Calculated properties

Formula	Space group	Method	Result	expt.
SrBrCl	F-43m, no. 216	r2SCAN meta-GGA	density ρ 3.597 g cm⁻³; mean nearest-neighbour distance 3.122 angstrom; mean separation ⟨d⟩ between chlorine and its 4 closest neighbors 3.122 angstrom; mean separation ⟨d⟩ between bromine and its 4 closest neighbors 3.122 angstrom	-
WMo7	I4/mmm	r2SCAN meta-GGA	density ρ 11.32 g cm⁻³; mean nearest-neighbour distance 2.729 angstrom; length of lattice vector a 4.464 angstrom; length of lattice vector c 12.59 angstrom; W-site bond length averaged over the 8 nearest neighbours 2.732 angstrom	-
HInS2	R3m	HSE06 hybrid DFT	density ρ 3.514 g cm⁻³; mean nearest-neighbour distance 1.920 angstrom; length of lattice vector a 3.889 angstrom; length of lattice vector c 19.47 angstrom	-
LaZnCu<sub>4</sub>	F-43m, no. 216	r2SCAN meta-GGA	density ρ 8.110 g cm⁻³; mean nearest-neighbour distance 2.664 angstrom; length of lattice vector a 7.214 angstrom; Zn-site bond length averaged over the 16 nearest neighbours 3.020 angstrom	-
ordered Ba<sub>0.5</sub>Ca<sub>0.5</sub>SeO<sub>3</sub>	R-3, no. 148	HSE06 hybrid DFT	density ρ 4.229 g cm⁻³; mean nearest-neighbour distance 1.875 angstrom; length of lattice vector a 5.713 angstrom; length of lattice vector c 17.97 angstrom; Ca-site bond length averaged over the 6 nearest neighbours 2.375 angstrom	-
Ge<sub>4</sub>MgSSe<sub>4</sub>	R3m, no. 160	DFT (PBEsol)	density ρ 5.242 g cm⁻³; mean nearest-neighbour distance 2.687 angstrom; length of lattice vector a 3.900 angstrom; length of lattice vector c 47.82 angstrom; Mg-site bond length averaged over the 3 nearest neighbours 2.569 angstrom	-
Zr<sub>4</sub>FePd	P4/mmm, no. 123	r2SCAN meta-GGA	density ρ 7.554 g cm⁻³; mean nearest-neighbour distance 2.845 angstrom; length of lattice vector a 3.294 angstrom; length of lattice vector c 10.68 angstrom; Fe-site bond length averaged over the 8 nearest neighbours 2.801 angstrom	-
FrScO2	P63/mmc	r2SCAN meta-GGA	density ρ 7.329 g cm⁻³; mean nearest-neighbour distance 2.430 angstrom; length of lattice vector a 3.393 angstrom; length of lattice vector c 13.64 angstrom; Sc-site bond length averaged over the 6 nearest neighbours 2.213 angstrom	-
ScBiAs<sub>2</sub>O<sub>8</sub>	Pnc2, no. 30	r2SCAN meta-GGA	density ρ 6.175 g cm⁻³; mean nearest-neighbour distance 1.802 angstrom; length of lattice vector a 5.122 angstrom; unit-cell edge length b 4.794 angstrom; length of lattice vector c 11.65 angstrom; mean separation ⟨d⟩ between bismuth and its 8 closest neighbors 2.450 angstrom	-
BaThF<sub>6</sub>	Fm-3m, no. 225	r2SCAN meta-GGA	density ρ 3.547 g cm⁻³; mean nearest-neighbour distance 2.283 angstrom; length of lattice vector a 9.673 angstrom; Ba-site bond length averaged over the 6 nearest neighbours 2.598 angstrom	BaThF6 (phase not stated): density 6.7 g/cm³
Ni<sub>6</sub>Cu<sub>2</sub>C	Fm-3m, no. 225	r2SCAN meta-GGA	density ρ 8.850 g cm⁻³; mean nearest-neighbour distance 2.001 angstrom; length of lattice vector a 7.171 angstrom; Cu-site bond length averaged over the 12 nearest neighbours 2.536 angstrom	-
CePdGa6	P4/mmm	DFT (PBEsol)	density ρ 7.617 g cm⁻³; mean nearest-neighbour distance 2.587 angstrom; length of lattice vector a 4.313 angstrom; length of lattice vector c 7.793 angstrom; Ce-site bond length averaged over the 16 nearest neighbours 3.299 angstrom	a = 4.35, c = 7.922 Å (single crystal, single-crystal X-ray diffraction)
Ti7Mo	P4/mmm	DFT (PBEsol)	density ρ 5.508 g cm⁻³; mean nearest-neighbour distance 2.732 angstrom; length of lattice vector a 4.487 angstrom; length of lattice vector c 6.452 angstrom; first-shell ⟨d⟩ at the Ti site 2.899 angstrom	-
KLu<sub>2</sub>NbO<sub>6</sub>	R3, no. 146	r2SCAN meta-GGA	density ρ 6.833 g cm⁻³; mean nearest-neighbour distance 2.094 angstrom; length of lattice vector a 5.655 angstrom; length of lattice vector c 15.21 angstrom; K-site bond length averaged over the 3 nearest neighbours 2.541 angstrom	-
ordered Ba<sub>0.75</sub>Sr<sub>0.25</sub>GaSi	P-6m2, no. 187	r2SCAN meta-GGA	density ρ 4.727 g cm⁻³; mean nearest-neighbour distance 2.792 angstrom; length of lattice vector a 8.445 angstrom; length of lattice vector c 5.067 angstrom; mean separation ⟨d⟩ between strontium and its 12 closest neighbors 3.508 angstrom; mean separation ⟨d⟩ between barium and its 12 closest neighbors 3.519 angstrom	-
Ti<sub>2</sub>CrN	R-3m, no. 166	r2SCAN meta-GGA	density ρ 5.271 g cm⁻³; mean nearest-neighbour distance 2.258 angstrom; length of lattice vector a 2.926 angstrom; length of lattice vector c 20.62 angstrom; Ti-site bond length averaged over the 3 nearest neighbours 2.080 angstrom	-
CaCuZn<sub>2</sub>	R3m, no. 160	r2SCAN meta-GGA	density ρ 4.951 g cm⁻³; mean nearest-neighbour distance 2.586 angstrom; length of lattice vector a 4.237 angstrom; Cu-site bond length averaged over the 10 nearest neighbours 2.775 angstrom	-
YLuV<sub>2</sub>Se<sub>8</sub>	I-4, no. 82	HSE06 hybrid DFT	density ρ 5.607 g cm⁻³; mean nearest-neighbour distance 2.383 angstrom; length of lattice vector a 6.355 angstrom; length of lattice vector c 14.63 angstrom; mean separation ⟨d⟩ between yttrium and its 8 closest neighbors 2.991 angstrom; mean separation ⟨d⟩ between lutetium and its 8 closest neighbors 2.961 angstrom	-
CuGaW<sub>2</sub>O<sub>6</sub>	R3, no. 146	r2SCAN meta-GGA	density ρ 9.498 g cm⁻³; mean nearest-neighbour distance 1.963 angstrom; length of lattice vector a 4.849 angstrom; length of lattice vector c 15.38 angstrom; W-site bond length averaged over the 6 nearest neighbours 2.054 angstrom	-
Ge<sub>3</sub>As<sub>4</sub>	P-43m, no. 215	r2SCAN meta-GGA	density ρ 5.274 g cm⁻³; mean nearest-neighbour distance 2.473 angstrom; length of lattice vector a 5.462 angstrom; Ge-site bond length averaged over the 4 nearest neighbours 2.473 angstrom	-
SiCl<sub>4</sub> (silicon tetrachloride)	I-42m, no. 121	HSE06+D3	density ρ 1.785 g cm⁻³; mean nearest-neighbour distance 2.016 angstrom; length of lattice vector a 5.575 angstrom; length of lattice vector c 10.17 angstrom; Si-site bond length averaged over the 4 nearest neighbours 2.016 angstrom	SiCl4 (phase not stated): density 1.9 g/cm³ (176 K, solid)
TaVIr<sub>6</sub>Al<sub>4</sub>	I4/mmm, no. 139	r2SCAN meta-GGA	density ρ 14.89 g cm⁻³; mean nearest-neighbour distance 2.601 angstrom; length of lattice vector a 4.088 angstrom; length of lattice vector c 19.93 angstrom; mean separation ⟨d⟩ between tantalum and its 12 closest neighbors 2.799 angstrom; mean separation ⟨d⟩ between vanadium and its 12 closest neighbors 2.799 angstrom	-
In2SnTe5	P1	DFT (PBEsol)	density ρ 5.458 g cm⁻³; mean nearest-neighbour distance 2.816 angstrom; length of lattice vector a 6.821 angstrom; unit-cell edge length b 7.242 angstrom; length of lattice vector c 7.274 angstrom; mean separation ⟨d⟩ between tellurium and its 2 closest neighbors 2.832 angstrom	-
AuGaTe2	I-42d	r2SCAN meta-GGA	density ρ 7.203 g cm⁻³; mean nearest-neighbour distance 2.676 angstrom; length of lattice vector a 6.261 angstrom; length of lattice vector c 12.28 angstrom; Au-site bond length averaged over the 4 nearest neighbours 2.731 angstrom	-
MgScIrNi	F-43m, no. 216	r2SCAN meta-GGA	density ρ 8.739 g cm⁻³; mean nearest-neighbour distance 2.703 angstrom; length of lattice vector a 6.243 angstrom; Ir-site bond length averaged over the 8 nearest neighbours 2.703 angstrom	-
ordered Si<sub>0.5</sub>Ge<sub>0.5</sub>O<sub>2</sub>	I4<sub>1</sub>md, no. 109	r2SCAN meta-GGA	density ρ 5.336 g cm⁻³; mean nearest-neighbour distance 1.783 angstrom; length of lattice vector a 6.081 angstrom; length of lattice vector c 5.544 angstrom; Si-site bond length averaged over the 6 nearest neighbours 1.799 angstrom	-
LaYBi<sub>2</sub>O<sub>4</sub>Se<sub>2</sub>	Amm2, no. 38	r2SCAN meta-GGA	density ρ 7.650 g cm⁻³; mean nearest-neighbour distance 2.461 angstrom; length of lattice vector a 5.526 angstrom; unit-cell edge length b 5.524 angstrom; length of lattice vector c 12.34 angstrom; mean separation ⟨d⟩ between lanthanum and its 4 closest neighbors 2.434 angstrom	-
cubic Laves phase ZrNi<sub>2</sub>	-	r2SCAN meta-GGA	density ρ 8.382 g cm⁻³; mean nearest-neighbour distance 2.585 angstrom; length of lattice vector a 6.915 angstrom; Ni-site bond length averaged over the 6 nearest neighbours 2.445 angstrom	a = 6.925 Å (diffraction)
AuPt<sub>3</sub>	Pmmm, no. 47	r2SCAN meta-GGA	density ρ 20.54 g cm⁻³; mean nearest-neighbour distance 2.767 angstrom; length of lattice vector a 2.819 angstrom; unit-cell edge length b 3.991 angstrom; length of lattice vector c 5.621 angstrom; Au-site bond length averaged over the 12 nearest neighbours 2.831 angstrom	-
PdNi<sub>5</sub>	Cmmm, no. 65	r2SCAN meta-GGA	density ρ 9.762 g cm⁻³; mean nearest-neighbour distance 2.469 angstrom; length of lattice vector a 3.571 angstrom; unit-cell edge length b 10.67 angstrom; length of lattice vector c 3.571 angstrom; Pd-site bond length averaged over the 12 nearest neighbours 2.548 angstrom	-
Nb<sub>2</sub>Os<sub>3</sub>Sn<sub>2</sub>	R3m, no. 160	r2SCAN meta-GGA	density ρ 13.23 g cm⁻³; mean nearest-neighbour distance 2.684 angstrom; length of lattice vector a 4.465 angstrom; length of lattice vector c 21.68 angstrom; first-shell ⟨d⟩ at the Os site 2.872 angstrom	-
Pd2Ni4AgAuSn4	Immm	r2SCAN meta-GGA	density ρ 9.546 g cm⁻³; mean nearest-neighbour distance 2.622 angstrom; length of lattice vector a 5.486 angstrom; unit-cell edge length b 8.445 angstrom; length of lattice vector c 9.216 angstrom; mean separation ⟨d⟩ between silver and its 6 closest neighbors 2.722 angstrom	-